Simulation summary

When NaCl (Fm-3m) is measured, the band gap is 8.75 eV. LDA gives rock salt sodium chloride a calculated bandgap of 5.1 eV.

r²SCAN gives BaPd5Ge3 in Cmcm (nonmagnetic calculation) an E_form of -0.6 eV per atom.

PBE gives La2CoH2 in I4/mmm an atomic volume of 18 A^3/atom.

r²SCAN predicts that U2BN in P21/m (nonmagnetic calculation) has a ρ_calc of 15.20 g cm⁻³, an atomisation energy per atom of 6.20 eV per atom and a DOS(EF) of 1.473 per eV per atom.

HSE06 predicts that strontium diazenide in I4/mmm has a calculated smallest valence-to-conduction band separation at the same k-point of 1.70 eV.

r²SCAN+rVV10 predicts that LaBiO2I2 in P4mm has an atomic volume of 26 A^3/atom.

r²SCAN predicts that FeCrO3 in R-3 has an E_form of -2.0 eV per atom.

constrained RPA (on r²SCAN's bands without spin) gives perovskite terbium chromite (bands: r2scan) a cRPA Hubbard U for the frontier d bands of 3.5 eV, a Hund's exchange JH of the frontier d bands from constrained RPA of 0.45 eV, a correlation strength U/W of the frontier d bands from constrained RPA of 2.13 and a ratio (cost of electron transfer between two ions)/(orbital broadening by hopping) of 3.11.

r²SCAN predicts that Rb2CuP3S9 in Cc has a ρ_calc of 2.28 g cm⁻³, an energy relative to competing phases of 15 meV/atom and an atomisation energy per atom of 3.46 eV per atom.

r²SCAN+U gives LiTiCl3 in P6322 (remark: the magnetic order is undecided) a net magnetic moment μ of 0.0 μB per atom.

r²SCAN+rVV10 predicts that α-potassium tetrabromozincate has an E_form of -1.6 eV per atom.

PBE gives Mg2CrO4Br2 in Amm2 a net magnetic moment μ of 0.0 μB per atom.

r²SCAN gives Ti2V2O9 in I4/m a calculated smallest valence-to-conduction band separation at the same k-point of 2.51 eV.

r²SCAN predicts that LuAsTe in Pnma has an E_form of -1.2 eV per atom.

r²SCAN+U predicts that NaGdTi2O6 in Pmn21 (remark: the magnetic order is undecided) has a maximum magnetic moment on an individual atom of 6.87 Bohr magnetons, a net magnetization of 0.73 T and a ferromagnetic stabilization energy relative to the lowest competing magnetic order of 0.0 meV per magnetic atom.

PBE0 predicts that RbSiF5 in Pna21 has a calculated bandgap of 10.2 eV.

PBE gives Ag2MnHfSe4 in I-42m a net magnetic moment μ of 0.0 μB per atom.

r²SCAN gives Nb3S4 in P63/m an atomic volume of 19 A^3/atom.

When Fe3GaTe2 (P63/mmc) is measured, the ordered moment is 1.68 μB (hexagonal layered van der Waals, for Fe, 3 K, vibrating sample magnetometry) and the saturation moment per atom is 0.8403 μB (single crystal, 3 K, vibrating sample magnetometry). r²SCAN predicts that FGaT in P63/mmc has a maximum magnetic moment on an individual atom of 2.84 Bohr magnetons, a net magnetization of 0.69 T, an absolute spin polarisation at the Fermi level of 13 % and a ferromagnetic stabilization energy relative to the lowest competing magnetic order of 4 meV per magnetic atom.

PBE gives BaFeO4 in I41/amd an E_form of -1.8 eV per atom.

a test of r²SCAN's magnetic order (no splitting calculated) predicts that AlRuO4 in C2/m has a HSE06 mean altermagnetic band splitting of 0.000 eV.

r²SCAN+rVV10 predicts that CuAlCl4 in P3121 has a net magnetic moment μ of 0.0 μB per atom.

PBEsol gives KNaTiF6 in P4/nmm a net magnetic moment μ of 0.0 μB per atom.

r²SCAN+rVV10 predicts that MoKrI3 in P-6m2 has a calculated bandgap of 1.9 eV.